Simulation summary

Q: What does DFT-r2SCAN give for Y₁₁Al₂₀WO₄₈ in F222?
A: The energy of formation is -3.46 eV/atom.

Task: estimate the DFT-r2SCAN result for the (0001) face of Ti₃MoAl₂ in P3̄m1.
Answer: surface energy 2.41 J/m2

Task: estimate the DFT-r2SCAN result for Y₃ZrO in Pm3̄m.
Answer: bulk modulus 71 GPa

Task: estimate the DFT-r2SCAN result for Ta₃W₄ in I4/mmm.
Answer: density 18.21 g/cm³, energy above competing phases 4 meV/atom, cohesive energy 8.07 eV/atom and states at Fermi level 0.56 per eV per atom

Q: What does DFT-HSE06 give for zircon-type TaBO₄?
A: The theoretical band gap is 5.26 eV.

Task: estimate the DFT-r2SCAN result for cubic Laves phase PuPt₂.
Answer: density 18.43 g/cm³, energy above competing phases -56 meV/atom, cohesive energy 5.89 eV/atom and states at Fermi level 0.90 per eV per atom

Q: What does r2SCAN (on a learned potential's structures, which DFT didn't relax again where its forces were small, with any size correction from that potential's own relaxations) give for calcite-type InBO₃?
A: The migration barrier for interstitial H in all three directions is 1.102 eV.

Task: estimate the DFT-r2SCAN result for Ca2Pt2Si in Fdd2.
Answer: density 7.91 g/cm³, energy above competing phases -19 meV/atom, cohesive energy 5.13 eV/atom and states at Fermi level 0.35 per eV per atom

Task: estimate the HSE06+D3 result for tetradymite-type Sb₂Te₂Se.
Answer: theoretical least direct gap 0.30 eV, theoretical band gap with spin-orbit coupling 0.06 eV, density 6.49 g/cm³ and energy above competing phases -8 meV/atom
As measured, Sb2Te2Se (R-3m) has a band gap of 0.34 eV (296 K, optical transmission).

Q: What does r2SCAN+U+rVV10, without spin-orbit coupling, at 300 K give for wolframite-type MnMoO₄?
A: The density-of-states mass of the electrons is 3.74 mₑ and the density-of-states mass of the holes is 9.10 mₑ.

Q: What does DFT-HSE06 give for Zn₂BeO₃ in Imm2?
A: The theoretical least direct gap is 3.60 eV.

Task: estimate the DFT-r2SCAN result for Mg₂ZnSe₂S in Cmc2₁.
Answer: electronic permittivity by r2SCAN 4.62